{"formula": "BiHf₈Zr₇O₃₂", "sg": "Cmm2", "xc": "DFT (r2SCAN)", "theoretical density [g/cm³]": 8.47, "formation energy ΔE_cp relative to the most competing phases [meV/atom]": 52, "atomization energy per atom [eV/atom]": 7.39}
{"formula": "Cu4Mg8Al3GeSe16", "sg": "P-42m", "xc": "r2SCANh", "mean atomic volume [A^3/atom]": 24.1}
{"formula": "LiTlHgZnS₄", "sg": "I4̄", "xc": "G0W0@r2SCAN (with r2SCAN's spin-orbit coupling added)", "calculated direct QP gap (G₀W₀+SOC) [eV]": 1.90, "calculated difference between the direct and fundamental band gaps (G0W0+SOC) [eV]": 0.00}
{"formula": "FePd₅Pt₄Cu₂", "sg": "P4/mmm", "xc": "DFT (r2SCAN)", "E_form [eV/atom]": -0.15}
{"formula": "K₂Nb₆P₃S₆", "sg": "Pmc2₁", "xc": "DFT (r2SCAN)", "compression modulus [GPa]": 81}
{"formula": "Zn₃Al₂Sb₂Te₃", "sg": "C2", "xc": "r2SCAN+rVV10", "mean atomic volume [A^3/atom]": 28.6}
{"formula": "KSbF₅", "sg": "P1", "xc": "DFT (r2SCAN)", "electronic contribution to the dielectric constant from r2SCAN": 2.14}
{"formula": "In₂SiO₄", "sg": "Fd3̄m", "xc": "DFT (r2SCAN)", "net spin moment [Bohr magnetons per atom]": 0.00}
{"formula": "BiGeTe₃", "sg": "C2/m", "case": "neutral Ge vacancy defect, Ge-rich", "xc": "r2SCAN+rVV10", "defect formation energy [eV]": 1.73}
{"formula": "BaPdGa₆", "sg": "P4/mmm", "case": "(101) face", "xc": "r2SCAN+rVV10", "WF [eV]": 3.11}
{"formula": "BaLa₂Mn₂O₇", "sg": "I4/mmm", "xc": "DFT (r2SCAN)", "remark": "the magnetic order is undecided", "maximum magnetic moment on an individual atom [Bohr magnetons]": 3.38, "μ_0M_s [T]": 0.58, "spin polarization ratio at the Fermi energy (absolute value) [%]": 100, "min(E_non-FM) − E_FM [meV per magnetic atom]": 0.0}
{"formula": "sodium antimonite", "sg": "C2/c", "xc": "DFT (r2SCAN)", "mean atomic volume [A^3/atom]": 16.7}
{"formula": "MnFe₃As₄", "sg": "Pm", "xc": "DFT (r2SCAN)", "maximum magnetic moment on an individual atom [Bohr magnetons]": 3.20, "μ_0M_s [T]": 0.10, "spin polarization ratio at the Fermi energy (absolute value) [%]": 75, "min(E_non-FM) − E_FM [meV per magnetic atom]": -74}
{"formula": "BaSrTiO₄", "sg": "Pnma", "xc": "DFT (r2SCAN)", "net spin moment [Bohr magnetons per atom]": 0.00}
{"formula": "ZnAl₄", "sg": "R3̄m", "case": "(0001) face", "xc": "the study of adsorption in HSE06 (starting from r2SCAN's structures)", "HSE06 ΔE_ads(O) [eV]": 0.36}
{"formula": "GdAlTi₁₅Ge₁₅O₄₈", "sg": "R3", "xc": "r2SCAN+U+rVV10", "shear modulus [GPa]": 31, "Young's modulus [GPa]": 78}
{"formula": "In₂Ta₄N₃", "sg": "P6̄m2", "xc": "HSEsol", "E_form [eV/atom]": -0.86}
{"formula": "arsenic pentafluoride", "sg": "P6₃/mmc", "xc": "Slack's formula on rev-vdW-DF2's elastic constants", "κ_lat at 300 K from Slack's equation [W/m·K]": 0.2}
{"formula": "K₂MnAs₂O₆", "sg": "P2₁", "xc": "r2SCAN+U", "theoretical density [g/cm³]": 3.16}
{"formula": "Cd₂InTaO₆", "sg": "R3", "case": "no spin", "xc": "DFT (r2SCAN)", "mean atomic volume [A^3/atom]": 12.6}
{"formula": "ordered Hg₀.₅Cd₀.₅BeTe₂", "sg": "I4̄", "xc": "r2SCAN+rVV10", "compression modulus [GPa]": 51}
{"formula": "lutetium arsenate", "sg": "Cmcm", "xc": "hybrid DFT (HSE06)", "calculated E_g^dir [eV]": 5.63}
{"formula": "MgZn₂CrN₄", "sg": "I4̄2m", "xc": "DFT (r2SCAN)", "calculated E_g^dir [eV]": 1.16}
{"formula": "tantalum pentoxide", "sg": "Pmmn", "xc": "hybrid DFT (HSE06)", "calculated E_gap [eV]": 3.91, "experimental value": "Ta2O5 (phase not stated): band gap = 4.2 eV (300 K)"}
{"formula": "Rh₂HfGa", "sg": "I4/mmm", "case": "(112) face", "xc": "DFT (r2SCAN)", "γ_surf [J m⁻²]": 1.77}
{"formula": "Zr₄PbO₂", "sg": "P6₃/mmc", "case": "(0001) face", "xc": "DFT (r2SCAN)", "WF [eV]": 4.64}
{"formula": "Sc₂ZrTlP₂S₂", "sg": "R3̄m", "case": "temperature: 800, phases: crystal", "xc": "DFT (r2SCAN)", "AIMD crystal volume at 800 K [A^3/atom]": 21.70}
{"formula": "Ta7PdSe", "sg": "P4/nmm", "xc": "rev-vdW-DF2", "E_form [eV/atom]": -0.24}
{"formula": "double perovskite Ba₂NiMoO₆", "xc": "r2SCAN+U", "mean atomic volume [A^3/atom]": 13.1, "experimental value": "volume = 13.03 Å³/atom (diffraction)"}
{"formula": "Ca₂BeN₂", "sg": "I4/mmm", "case": "neutral N vacancy defect, N-rich", "xc": "DFT (r2SCAN)", "defect formation energy [eV]": 3.54}
{"formula": "ordered Hf₀.₅Zr₀.₅O₂", "sg": "P1̄", "xc": "DFT (r2SCAN)", "elongation of the equilibrium morphology": 1.06, "flatness of the Wulff polyhedron": 1.12, "proportion of the equilibrium particle surface occupied by the dominant facet type [%]": 26, "Wulff-averaged surface energy [J m⁻²]": 1.33, "ΔE_f (5 nm particle) [eV/atom]": -3.640, "Wulff crystal sphericity": 0.88}
{"formula": "Pd₃Bi₄", "sg": "C2/m", "xc": "DFT (r2SCAN)", "shear modulus [GPa]": 22, "Young's modulus [GPa]": 60}